Simulation summary

DFT-PBEsol predicts that CdZnSSe (P3m1) (+1.2% uniaxial strain parallel to [0001]) (remark: without LO-TO splitting) has a highest phonon wavenumber at q = 0 (without LO–TO splitting) of 274 cm^-1.
DFT (LDA) gives Mo3Sb7 (Im-3m) a D(E) averaged from about 0.4 eV below to about 0.4 eV above EF of 0.832 states/eV per atom.
PET-MAD-S 1.6+D3(BJ) (machine-learned potential) gives AlB7P8 (P-6m2) (pressure: 1.5 GPa) a volume per atom of 16.0 Å3/atom.
DFT-PBEsol predicts that zinc-blende GaSb (F-43m) has a shear modulus (VRH average) of 30.90 GPa, a modulus of elasticity (Hill average) of 77.34 GPa, a c11 of 81.16 GPa, a c12 of 37.21 GPa, a c44 of 38.84 GPa and a Poisson's ratio from the Hill-averaged bulk and shear moduli of 0.251. Experimentally, it has a shear modulus of 34.2 GPa (isotropic average of measured elastic constants), a Young's modulus of 88 GPa (zincblende, isotropic polycrystal average), a C11 of 88.5 GPa (cubic, 298 K), a C12 of 41.2 GPa (302 K, ultrasonic pulse-echo), a C44 of 43.16 GPa (single crystal, 298 K) and a Poisson's ratio of 0.3 (sphalerite).
DFT-r2SCAN gives CdMnZnSe3 (cadmium manganese zinc selenide) (Imm2) (remark: not the ground state) a magnetic moment per atom of 0.83 Bohr magnetons per atom.
GW (G0W0 from PBE) gives wurtzite ZnS (starting from the wurtzite structure) a calculated E_gap of 3.22 eV. Experiment gives it a band gap of 3.91 eV (2H, 2 K, gap at Gamma).
MACE-MPA-0 (machine-learned potential) gives the Ru-Co-Sn compound RuCoSn2 (P6/mmm) a shear modulus (VRH average) of 56.87 GPa, a modulus of elasticity (Hill average) of 150.1 GPa, a c11 of 214.1 GPa, a c12 of 127.4 GPa, a c13 of 76.04 GPa and a c33 of 259.1 GPa.
DFT-PBEsol predicts that CaCuNiP2 (calcium copper nickel phosphide) (I-4m2) has a calculated density of 5.191 g/cm³, a ⟨dNN⟩ of 2.424 angstrom, a cell parameter a of 3.897 angstrom, a unit-cell parameter c of 9.446 angstrom and a mean Cu-site bond distance (CN = 4) of 2.303 angstrom.
PW91 predicts that a freestanding sheet of HfSeTe (in the WSeTe lattice) has a D(E) averaged from about 0.2 eV below to about 0.2 eV above EF of 0.806 states/eV per atom.
DFT-PBEsol predicts that the Ag-In compound Ag2In3 (C2/m) has a ΔEf of 0.01 eV/atom.
DFT-PBE gives La2YAlO6 (lanthanum yttrium aluminum oxide) (P-6m2) a volume per atom of 15.4 Å3/atom.
DFT-r2SCAN predicts that Ti6VSiC4 (P-6m2) has a volume per atom of 12.3 Å3/atom.